Calculated properties

Task: estimate the HSE06 result for Ag9BS6 (P1).
Answer: computed least direct gap 1.23 eV and computed band gap with spin-orbit coupling 1.17 eV

Task: estimate the r2SCAN result for RhCuSr3O6 (C2/c, No. 15).
Answer: field gradient Vzz (Cu) -6.41 ×10²¹ V/m², field gradient's asymmetry (Cu) 0.27, quadrupole coupling size (Cu) 34.1 MHz, highest NQR line (Cu) 17.2 MHz, field gradient Vzz (Rh) -13.9 ×10²¹ V/m² and field gradient's asymmetry (Rh) 0.47

Task: estimate the r2SCAN result for Ti5BBi3 (P6_3/mcm, No. 193).
Answer: states at the Fermi level 0.36 per eV per atom

Q: What does r2SCAN give for PdCuSb4 (P21/c)?
A: The interband ε2 (3 eV) is 16 and the interband ε2 (5 eV) is 4.8.

Q: What does r2SCAN+rVV10 give for indium(I) selenide (C2/m, No. 12)?
A: The interband ε2 (0.5 eV) is 15, the interband ε2 (0.75 eV) is 20, the interband ε2 (1 eV) is 19, the interband ε2 (1.25 eV) is 20, the interband ε2 (1.5 eV) is 21 and the interband ε2 (2 eV) is 21.

Q: What does r2SCAN+rVV10 give for C20H14I2N4O2 (P-1, No. 2)?
A: The volume is 11.8 Å³/atom.
Experimentally, C20H14I2N4O2 (P-1) has a volume of 12.40 Å³/atom (293 K, diffraction).

Task: estimate the r2SCAN+rVV10 result for PbCa2I6 (R-3m, No. 166).
Answer: field gradient Vzz (Ca) 0.26 ×10²¹ V/m², field gradient's asymmetry (Ca) 0.00, quadrupole coupling size (Ca) 0.256 MHz, highest NQR line (Ca) 0.055 MHz, field gradient Vzz (Pb) 0.53 ×10²¹ V/m² and field gradient's asymmetry (Pb) 0.00

Q: What does r2SCAN give for Zn2PdMgSr (Imm2, No. 44) (remark: metallic, and in good metals electrons carry most of the heat)?
A: The bulk over shear modulus is 2.67, the longitudinal sound speed is 3.86 km/s, the transverse sound speed is 1.93 km/s, the mean sound speed is 2.16 km/s, the Debye temperature is 232 K and the minimum lattice thermal conductivity is 0.56 W/(m K).

Q: What does r2SCAN give for Ta3Nb4Co6 (R-3m)?
A: The volume is 14.3 Å³/atom.

Q: What does r2SCAN give for NbYbRa2O6 (Fm-3m, No. 225)?
A: The volume is 15.3 Å³/atom.

Task: estimate the r2SCAN+rVV10 result for C4H10CuIN2 (C2/m, No. 12).
Answer: volume 9.7 Å³/atom
As measured, it has a volume of 10.32 Å³/atom (293 K, diffraction).

Task: estimate the r2SCAN+rVV10 result for K4ZnBi2 (C2221).
Answer: distance to the next valence band 0.03 eV